According to RPBE, FeSi-type CoSi (pressure: 8 GPa) has a volume of 10.8 Å³ per atom.

At the PBE level, MgPb₄SSe₄ [I4mm] ((110) plane strained biaxially by +0.8%) shows a lattice constant a of 4.326 Å, a lattice constant c of 30.43 Å, a density of 7.006 g/cm³, a mean distance to the nearest neighbour of 2.858 Å, a shortest distance from Pb to its first shell of neighbours of 2.872 Å and a longest distance from Pb to its first shell of neighbours of 3.503 Å.

According to rev-vdW-DF2, Sn₂SbAuTe₅ [P3m1] has a density of 7.364 g/cm³, a mean distance to the nearest neighbour of 3.019 Å, a lattice constant a of 4.367 Å, a lattice constant c of 16.31 Å and a mean distance from the Sn site to its 6 nearest neighbours of 3.133 Å.

At the PBE level, CrFeAs2 [P-3m1] (+1% biaxial strain in the (0001) plane) shows a lattice constant a of 3.679 Å, a lattice constant c of 5.193 Å, a density of 7.029 g/cm³, a mean distance to the nearest neighbour of 2.460 Å, a shortest distance from As to its first shell of neighbours of 2.428 Å and a longest distance from As to its first shell of neighbours of 2.555 Å.

At the r2SCAN+rVV10 level, W₂Mo₂SSe₇ [Pm] ((001) plane strained biaxially by +1.5%) shows a mean electron effective mass of 0.72 electron masses.

At the LDA level, GaAl3N4 [P3m1] (-0.8% uniaxial strain along [0001]) shows a volume of 10.4 Å³ per atom.

According to r²SCAN, SnGa₄Se₇ [Pc] has a mean electron effective mass of 0.28 electron masses.

According to PET-OMat-S+D3(BJ) (machine-learned potential), GeSiC2 [P63mc] has a formation energy of 0.03 eV per atom.

According to PET-OMAD-S+D3(BJ) (machine-learned potential), ZrGe₂N₄ [R3m] (uniaxially strained by +3% along [0001]) has a volume of 11.3 Å³ per atom.

At the PET-OMAD-S (machine-learned potential) level, rock-salt TaC [Fm3̄m] (pressure: 2.5 GPa) shows a volume of 10.9 Å³ per atom. As measured, TaC (Fm-3m) at ambient pressure has a volume of 11.04 Å³/atom (diffraction).

At the PBE level, Mo2N [I41/amd] (+3.6% biaxial strain in the (001) plane) shows a density of states within about 0.2 eV of the Fermi level of 0.668 states/eV per atom.

At the PBEsol level, ordered Mg₀.₇₅Zn₀.₂₅O [R3̄m] (pressure: 9 GPa) shows a volume of 9.0 Å³ per atom.

At the LDA level, InScAl₂N₄ [P3m1] (pressure: 3 GPa) shows a calculated smallest direct gap of 1.650 eV.

According to B3LYP, WMoSSe₃ [P3m1] (uniaxially strained by +2% along [112̄0]) has a calculated band gap of 1.50 eV.

At the PBE level, Cu6AuSn [P4/mmm] (on the lattice of Cu6InSn) shows a density of states within about 0.2 eV of the Fermi level of 0.332 states/eV per atom.

At the rSCAN level, LiHf₅ [P6̄2m] shows a density of states within about 0.2 eV of the Fermi level of 1.070 states/eV per atom.

According to PBEsol, KNaFeF₄ [I4mm] (uniaxially strained by -1% along [001]) has a net magnetic moment of 0.00 μB per atom.

At the PBE level, BaIn2P2 [P63/mmc] (remark: doubtful: the gap is so narrow that the bands may be inverted) shows a mean electron effective mass of 0.06 electron masses.

According to PBEsol, Rb2ScAgCl6 [P4/mmm] has a volume of 27.2 Å³ per atom.

At the PET-OMat-S (machine-learned potential) level, YScSb₄ [Amm2] (pressure: 0.5 GPa) shows a volume of 25.8 Å³ per atom.

According to PBEsol, RuCo₂Ni₂Si₁₀ [I4mm] ((001) plane strained biaxially by -1.5%) has a lattice constant a of 3.727 Å, a lattice constant c of 27.98 Å, a density of 5.273 g/cm³, a mean distance to the nearest neighbour of 2.302 Å, a shortest distance from Ni to its first shell of neighbours of 2.292 Å and a longest distance from Ni to its first shell of neighbours of 2.344 Å.

At the r²SCAN level, NbPt₂Te₆ [C2/m] shows a density of states within about 0.2 eV of the Fermi level of 0.659 states/eV per atom.

At the r²SCAN level, Fe₃Tl₃Ge₂O₇ [P1̄] shows a largest spin moment on one atom of 3.580 μB.

At the PET-OMAD-S (machine-learned potential) level, Al₂NbC₃ [Immm] (remark: without LO-TO splitting) shows a highest zone-center phonon frequency of 697 cm⁻¹.